Calculated properties

[r²SCAN] rock-salt SnSe (Fm-3m): lattice constant a = 6.015 Å; vs measured: a = 6.02 Å (cF8)
[HSE06] Y2ZnSn (P-1): density of states within about 0.4 eV of the Fermi level = 0.674 states/eV per atom
[r²SCAN] Ag₂Au₄Pd₅ (P1̄), (100) surface plane, 4.8 Å slab: work function = 5.20 eV
[GGA-PBEsol] In₃Pt₂, (0001) slab, thickness of about 11 Å, with substitution of the outermost In by Sn: mean distance to the nearest neighbour = 2.763 Å, height between the outermost atoms = 9.520 Å, distance from a replaced site to the nearest atom of the rest of the film = 2.833 Å
[r²SCAN] AlCo₅MoTa (Amm2): lattice constant a = 4.133 Å, lattice constant b = 5.289 Å, lattice constant c = 8.733 Å
[r2SCAN+SOC] Cu₈Mg₃Y (Cm), neutral Mg_Cu defect (site 4 of 4), 36-site supercell, all Δμ = 0 relative to the elemental phases (remark: doubtful: it includes the strain energy of another functional's geometry): formation energy = 0.50 eV
[r2SCAN+D3(BJ)-ATM] Se₆Ti₂V (C2/m): density of states within about 0.4 eV of the Fermi level = 0.357 states/eV per atom, spin polarisation near the Fermi level = 56.05 %, largest spin moment on one atom = 1.411 μB
[GGA-PBEsol] MoO₂Rb₂S₂ (C2/c), Nb_Mo defect, 1 of 4 replaced: substitution energy = -0.05 eV
[r²SCAN] RuPt2CuAl8 (P422), Co substituting for Pt (next to 8 Al and 2 Cu), 1 in 8 (remark: doubtful: the cells may differ in a second way, such as a distortion that only some of them made, so their differences needn't come from the stated change): density of states within about 0.4 eV of the Fermi level = 0.366 states/eV per atom
[r²SCAN] CaCoC2O6 (R-3), N substituting for O, 1 in 24: computed widest gap near the Fermi level = 0.798 eV, computed gap between filled and empty levels = 0.798 eV
[GGA-PBEsol] AlInMg₄Pt₂ (P6̄m2): volume = 18.5 Å³ per atom
[r2SCAN+rVV10] TaRh4Al5 (P4/mmm), Co substituting for Al (site 1 of 3), 1 in 20: density of states within about 0.4 eV of the Fermi level = 0.284 states/eV per atom, spin polarisation near the Fermi level = -3.56 %, net spin moment of the cell = 2.586 μB, largest spin moment on one atom = 2.141 μB
[PBEsol+DMFT] S₈TiVZr₂ (P3̄m1): largest lasting moment of a d shell in the paramagnet = 0.931 μB, largest instantaneous moment of a d shell = 1.899 μB
[HSE06] As₂Ga₃InP₂ (Amm2), neutral Liᵢ defect, 32-site supercell, all Δμ = 0 relative to the elemental phases (remark: doubtful: it includes the strain energy of another functional's geometry): formation energy = 0.57 eV
[HSE06] CoGe₃La (I4mm), (100) surface plane, 6.5 Å slab: computed band gap = 0.00 eV; vs measured: bulk CoGe3La (I4mm): band gap 0 eV (a metal, no gap)
[GGA-PBEsol] Mo₅W₁₁ (Pm), neutral V_W defect (site 1 of 8), 32-atom simulation cell: density of states within about 0.4 eV of the Fermi level = 0.516 states/eV per atom
[LDA] AlInSi₂Sr₃ (Imm2): density of states within about 0.2 eV of the Fermi level = 0.299 states/eV per atom
[rVV10] U3Ga5 (Cmmm): bulk modulus = 96 GPa
[r²SCAN] Fe4Co4Ni5 (I4/m): density of states within about 0.4 eV of the Fermi level = 0.650 states/eV per atom, spin polarisation near the Fermi level = -60.06 %, largest spin moment on one atom = 3.058 μB
[HSE06] AsGa₇P₆ (Cm): computed widest gap near the Fermi level = 2.188 eV, computed gap between filled and empty levels = 2.188 eV
[r²SCAN] Al₂InNi₃ (P4/mmm), (110) surface plane, 8.3 Å slab: surface energy = 1.45 J/m²
[GGA-PBEsol] CoNi₇ (P6̄m2), neutral Co_Ni defect (site 3 of 3), supercell of 24 atoms, under nickel-rich conditions: formation energy = -0.27 eV
[PET-OMAD-S (machine-learned potential)] magnesium ditantalate (C2/m): volume = 12.3 Å³ per atom; vs measured: MgTa2O6 (P42/mnm): volume 11.38 Å³/atom (diffraction)
[HSE06] TiHf5NbC7 (Cm), neutral Hf vacancy (site 5 of 5), 42-atom cell, from the pure elements (remark: doubtful: it includes the strain energy of another functional's geometry): formation energy = 11.02 eV